CaPtSi [P4/nmm] was studied in SCAN, where its density of states within about 0.2 eV of the Fermi level equals 0.509 states/eV per atom. Within HSE03, Ta2O5 [Pmmn, No. 59] is found to have a computed smallest direct gap of 4.284 eV. Experiment gives Ta2O5 (Amm2) a band gap of 4.0 eV (powder, diffuse reflectance). K2CdPbO4 [P2/m] was studied in HISS+SOC, where its lowest optical phonon at the zone centre (negative if imaginary) equals 81.49 cm⁻¹. ordered Mg0.25Cd0.75S0.75Se0.25 [Cm, No. 8] was studied in PBEsol (remark: doubtful), where its static dielectric constant equals 9.1. Ga6AlP3Sb4 [R3m, No. 160] was studied in HISS, where its computed band gap equals 0.24 eV. Within HSE06, MgZn2S3 [Cmc2_1, No. 36] is found to have a computed smallest direct gap of 3.730 eV. SrIr2Ge2 [Fmmm, No. 69] was studied in PBEsol, where its computed band gap equals 0.00 eV. Within GFN1-xTB (tight binding), PbSi3CGe3 [Pmm2, No. 25] (remark: without LO-TO splitting) is found to have a highest zone-center phonon frequency of 732 cm-1. ordered V5In0.5Ga0.5 [C2/m, No. 12] (-2% biaxial strain in the (100) plane) was studied in r2SCAN, where its lattice constant a equals 8.840 Å, its lattice constant b equals 6.071 Å, its lattice constant c equals 6.427 Å, its density equals 7.036 g/cm³, its mean distance to the nearest neighbour equals 2.469 Å and its shortest distance from Ga to its first shell of neighbours equals 2.675 Å. Within r2SCAN, Ti2AgAl3 [Cmmm] (remark: without LO-TO splitting) is found to have a highest zone-center phonon frequency of 343 cm-1. Within PET-MAD-S 1.6+D3(BJ) (machine-learned potential), La2YAlO6 [R-3] is found to have a bulk modulus of 151 GPa. Within PET-OMat-S (machine-learned potential), ordered Sc2Hf0.5Ti0.5Ir3 [C2/m, No. 12] (-1% biaxial strain in the (100) plane) is found to have an energy relative to the unstrained cell of 2.815 meV/atom and a mean in-plane stress, positive in tension of -2.698 GPa. Within PBEsol, NaKAuP [Ama2] is found to have a formation energy of -0.44 eV/atom. Within LDA, 1T-TiS2 (+1.2% shear strain between [1-100] and [11-20]) is found to have a lowest optical phonon at the zone centre (negative if imaginary) of 181.2 cm⁻¹. HgTl2Cl2 [I4/mmm, No. 139] was studied in PBEsol, where its mean electronic relative permittivity equals 4.637 and its long-wavelength refractive index (mean over directions) equals 2.153. Within PBEsol, MnPtO3 [R-3, No. 148] is found to have a formation energy of -0.92 eV/atom. Nb2Ta [C2/m, No. 12] (+0.5% uniaxial strain along [100]) was studied in HSE06 (remark: without LO-TO splitting), where its highest zone-center phonon frequency equals 192 cm-1. SrP2O6 [C2/m, No. 12] was studied in RPA@r2SCAN, where its formation energy equals -2.30 eV/atom. Experimentally, SrP2O6 (phase not stated) has a formation enthalpy of -587.5 kcal/mol (derived from vapour pressure data, Knudsen effusion). Within MACE-MPA-0 (machine-learned potential), NiSn2 [Fm-3m, No. 225] is found to have a volume of 21.0 Å³/atom. ordered In0.2Ga0.4Al0.4As [I-4m2, No. 119] (-3% uniaxial strain along [110]) was studied in GFN1-xTB (tight binding), where its volume equals 23.2 Å³/atom. TiSiO4 [C222_1, No. 20] was studied in PBEsol, where its elastic Debye temperature equals 455.6 K. Within HISS, TiPd6In [P4/mmm, No. 123] is found to have a computed band gap of 0.00 eV. Heusler MnPd2Ge [Fm-3m] was studied in HSE06, where its computed band gap equals 0.00 eV. Within HSE06, Sr2FeAgO6 [R-3] (remark: doubtful: the cells may be in different spin or electronic states, so their differences needn't come from the stated change) is found to have a density of states within about 0.2 eV of the Fermi level of 0.175 states/eV per atom and a spin polarisation near the Fermi level of -8.16 %.